Simulation summary

NbMo (Pm-3m) was studied in optB88-vdW (remark: without LO-TO splitting), where its highest Γ-point phonon frequency equals 246 1/cm.
RhCuAl (#216) was studied in SevenNet-0 (machine-learned potential) (remark: without LO-TO splitting), where its highest Γ-point phonon frequency equals 296 1/cm.
TiZrC2 (I41/amd) was studied in DFT-PBEsol (remark: without LO-TO splitting), where its highest Γ-point phonon frequency equals 616 1/cm.
Within DFT-PBEsol, rocksalt magnesium selenide (#225) (remark: without LO-TO splitting) is found to have a highest Γ-point phonon frequency of 191 1/cm.
rock-salt SrS (Fm-3m) was studied in DFT-PBE (remark: without LO-TO splitting), where its highest Γ-point phonon frequency equals 173 1/cm. Measurements on SrS (Fm-3m) find a zone-centre TO phonon of 194 cm⁻¹ (NaCl type).
Within DFT-PBEsol, A15 V3As (#223) (remark: without LO-TO splitting) is found to have a highest Γ-point phonon frequency of 309 1/cm.
tetragonal lead(II) titanate (pressurized to 8 GPa) was studied in DFT-PBEsol (remark: without LO-TO splitting), where its highest Γ-point phonon frequency equals 593 1/cm. Experiment gives PbTiO3 (tetragonal perovskite, P4mm) at ambient pressure a highest zone-centre phonon of 626.8 cm⁻¹ (ceramic, 300 K, unpolarised Raman).
Within DFT-PBEsol, rhombohedral KNbO3 (R3m) (at 4 GPa) (remark: without LO-TO splitting) is found to have a highest Γ-point phonon frequency of 567 1/cm. Experimentally, KNbO3 (R3m) at ambient pressure has a highest zone-centre phonon of 600 cm⁻¹ (A1(TO) frequency).
nitratine (nitrate of soda) (pressurized to 2.5 GPa) was studied in DFT-PBEsol (remark: without LO-TO splitting), where its highest Γ-point phonon frequency equals 1432 1/cm. Experiment gives NaNO3 (R-3c) a highest zone-centre phonon of 1384 cm⁻¹ (powder, film, micro-Raman).
rocksalt tin monoarsenide was studied in WC (remark: without LO-TO splitting), where its highest Γ-point phonon frequency equals 94 1/cm.
K4ZnAs2 (R-3m) was studied in DFT (LDA) (remark: without LO-TO splitting), where its highest Γ-point phonon frequency equals 337 1/cm.
Ca2N (calcium subnitride) (#166) (+0.75% (0001) biaxial strain) was studied in PET-OMAD-S (machine-learned potential) (remark: without LO-TO splitting), where its highest Γ-point phonon frequency equals 396 1/cm.
breithauptite (nickel monoantimonide) (#194) (-3% strain applied along the [0001] axis) was studied in SevenNet-l3i5 (machine-learned potential) (remark: without LO-TO splitting), where its highest Γ-point phonon frequency equals 266 1/cm.
cubic zirconium(IV) carbide was studied in DFT-PBEsol (remark: without LO-TO splitting), where its highest Γ-point phonon frequency equals 440 1/cm. Experimentally, it has a zone-centre TO phonon of 13 THz, or 434 cm⁻¹ (zone-centre optical mode, TO and LO not distinguished).
Within DFT-PBEsol, MgAgSb (magnesium silver antimonide) (#216) (pressurized to 6 GPa) (remark: without LO-TO splitting) is found to have a highest Γ-point phonon frequency of 213 1/cm.
Within PET-OMAD-S (machine-learned potential), B2 CoAl (Pm-3m) (at 12 GPa) (remark: without LO-TO splitting) is found to have a highest Γ-point phonon frequency of 375 1/cm.
Within DFT-PBEsol, MoNbAlC (P-6m2) (remark: without LO-TO splitting) is found to have a highest Γ-point phonon frequency of 657 1/cm.
ZrPtGe (F-43m) (-3% uniaxial strain along [110]) was studied in DFT-PBEsol (remark: without LO-TO splitting), where its highest Γ-point phonon frequency equals 221 1/cm.
ScAlN2 (#115) was studied in PET-OMAD-S (machine-learned potential) (remark: without LO-TO splitting), where its highest Γ-point phonon frequency equals 658 1/cm.
Within DFT-PBEsol, ScInN2 (#115) (+1.2% strain applied along the [001] axis) (remark: without LO-TO splitting) is found to have a highest Γ-point phonon frequency of 592 1/cm.
Within SevenNet-0 (machine-learned potential), Mo2GeSi (Fm-3m) (remark: without LO-TO splitting) is found to have a highest Γ-point phonon frequency of 257 1/cm.
Within MACE-MPA-0 (machine-learned potential), TiAgCuW (P4mm) (remark: without LO-TO splitting) is found to have a highest Γ-point phonon frequency of 188 1/cm.
L12 Ag3Mg (#221) was studied in PET-OMAD-S (machine-learned potential) (remark: without LO-TO splitting), where its highest Γ-point phonon frequency equals 229 1/cm.
Within PET-OMAD-S (machine-learned potential), ZrTaCN (#123) (remark: without LO-TO splitting) is found to have a highest Γ-point phonon frequency of 604 1/cm.